AsF₆Fe (space group No. 148)
functional: DFT (PBEsol)
remark: not the ground state
net magnetic moment: 0.62 μB/atom

FeGeK₂Te₄ (space group No. 121), +1% uniaxial strain along [001]
functional: DFT (r2SCAN)
net magnetic moment: 0.50 μB/atom

Fe₂NiPd (space group No. 12)
functional: DFT (r2SCAN)
net magnetic moment: 1.76 μB/atom

Fe₄Pt₅ (space group No. 139)
functional: HISS
net magnetic moment: 1.77 μB/atom

Hf2TiSb (space group P4/mmm)
functional: PBEsol+SOC
net magnetic moment: 0.12 μB/atom

VZr2 (space group P6/mmm)
functional: r²SCAN+D3(BJ)-ATM
net magnetic moment: 0.45 μB/atom

Hf₂MnRu (space group No. 225), on the lattice of Ta2MnRu
functional: WC
net magnetic moment: 0.00 μB/atom

Fe₂PdPt (space group No. 123), +0.8% biaxial strain in the (001) plane
functional: DFT (r2SCAN)
net magnetic moment: 1.78 μB/atom

CuNbO₆V (space group No. 1)
functional: DD-RSH-CAM
net magnetic moment: 0.11 μB/atom

spinel MgO₄V₂ (space group No. 227), -0.8% uniaxial strain along [001]
functional: PBEsol+SOC
remark: not the ground state
net magnetic moment: 0.55 μB/atom

MnRu₂Ta (space group No. 123)
functional: r²SCAN-L
net magnetic moment: 0.99 μB/atom

AlInMn (space group No. 74)
functional: DFT (r2SCAN)
remark: not the ground state
net magnetic moment: 0.96 μB/atom

AgV₃ (space group No. 223)
functional: DFT (r2SCAN)
net magnetic moment: 0.51 μB/atom

MnO (space group R3m)
functional: PBEsol+SOC
net magnetic moment: 0.00 μB/atom

MnSnO₃ (manganese metastannate) (space group No. 148), on the lattice of MgSnO3
functional: PBEsol+SOC
net magnetic moment: 1.00 μB/atom

BaCrO₆SrTa (space group No. 216)
functional: PBEsol+SOC
remark: not the ground state
net magnetic moment: 0.30 μB/atom

CaNi4O8 (space group R-3m), +1.5% biaxial strain in the (0001) plane, other dimensions held
functional: optB86b-vdW+U
net magnetic moment: 0.15 μB/atom

Mn₂As (dimanganese arsenide) (space group No. 129), on the lattice of Mn2Sb
functional: hybrid DFT (HSE06)
net magnetic moment: 3.00 μB/atom

NiO₂Sb (space group No. 20), +2% uniaxial strain along [100]
functional: DFT (PBEsol)
net magnetic moment: 0.26 μB/atom

AsIrPd₅ (space group No. 123)
functional: DFT (r2SCAN)
net magnetic moment: 0.26 μB/atom

Co₃NPt (space group No. 221), +2% biaxial strain in the (001) plane, other dimensions held
functional: vdW-DF-cx
net magnetic moment: 1.02 μB/atom

BaCoNiAs2 (space group I-4m2), on the lattice of BaCoNiP2
functional: LAK
net magnetic moment: 0.34 μB/atom

FePt (space group Fddd)
functional: DFT (PBEsol)
net magnetic moment: 1.61 μB/atom
expt.: FePt (P4/mmm): saturation moment per atom = 1.7 μB (magnetization)

CoCrO₃ (space group No. 148)
functional: revPBE0
net magnetic moment: 0.60 μB/atom